Simulation summary

DFT-PBEsol run on ordered SrTe0.25Se0.75 (Pmmm) finished: energy of formation = -2.0 eV/atom
DFT-HSE06 run on V6PtIn (Pm-3) (remark: doubtful: it includes the strain energy of another functional's geometry) finished: energy of formation = -0.2 eV/atom
r2SCAN+D3(BJ) run on BaB2GeO6 (R-3) finished: energy of formation = -2.6 eV/atom
DFT-r2SCAN run on MoAl3Cu2 (P4/mmm) finished: energy of formation = -0.1 eV/atom
r2SCAN+D3(BJ) run on Hf2SnS2Se4 (P3m1) finished: energy of formation = -1.3 eV/atom
DFT-PBEsol run on TlHHfF6 (P1) finished: energy of formation = -2.8 eV/atom
PBEsol+SOC run on CdPtAgAu5 (Immm) (remark: doubtful: it includes the strain energy of another functional's geometry) finished: energy of formation = 0.0 eV/atom
SCAN run on CaSr3Zn2 (P4mm) (remark: doubtful: it includes the strain energy of another functional's geometry) finished: energy of formation = -0.2 eV/atom
DFT-PBEsol run on Sc2AlN3 (Immm) finished: energy of formation = -1.8 eV/atom
rVV10 run on MnZnSe2 (P-4m2) (remark: not the ground state) finished: energy of formation = -0.4 eV/atom
DFT (LDA) run on NiCd (Pnma) finished: energy of formation = 0.1 eV/atom
rMS-RPBEl run on NaAlSe2O8 (C2/m) finished: energy of formation = -1.2 eV/atom
DFT-PBEsol run on K2PdF3Br (Amm2) finished: energy of formation = -1.9 eV/atom
RPA@PBEsol run on Ni3In (Pm-3m) (remark: doubtful: it includes the strain energy of another functional's geometry) finished: energy of formation = -0.1 eV/atom; vs measured: Ni3In (P63/mmc): formation enthalpy = -46.93 kJ/mol (298.15 K, experimental value quoted from Schmid)
DFT-PBEsol run on ordered Ca3Mg0.5Cd1.5Al (I4mm) finished: energy of formation = -0.3 eV/atom
DFT-PBEsol run on TaCoPtZn (I-4m2) finished: energy of formation = -0.4 eV/atom
DFT-r2SCAN run on Ti5Cu (Cmmm) finished: energy of formation = 0.0 eV/atom
DFT-r2SCAN run on V4MoC4 (I4/m) finished: energy of formation = -0.6 eV/atom
DFT-PBEsol run on HfV2B6 (P6/mmm) finished: energy of formation = -0.8 eV/atom
WC run on YAuS2 (P2/m) (remark: doubtful: it includes the strain energy of another functional's geometry) finished: energy of formation = -1.3 eV/atom
mBEEF run on ScNi4Cu (F-43m) finished: energy of formation = -0.3 eV/atom
DFT-r2SCAN run on Ti2VSi2 (P4/mbm) finished: energy of formation = -0.7 eV/atom
PET-MAD-S 1.6 (machine-learned potential) run on W3TiN4 (Pm) finished: energy of formation = -0.6 eV/atom
TM run on Zr3CN2 (P-62m) finished: energy of formation = -1.1 eV/atom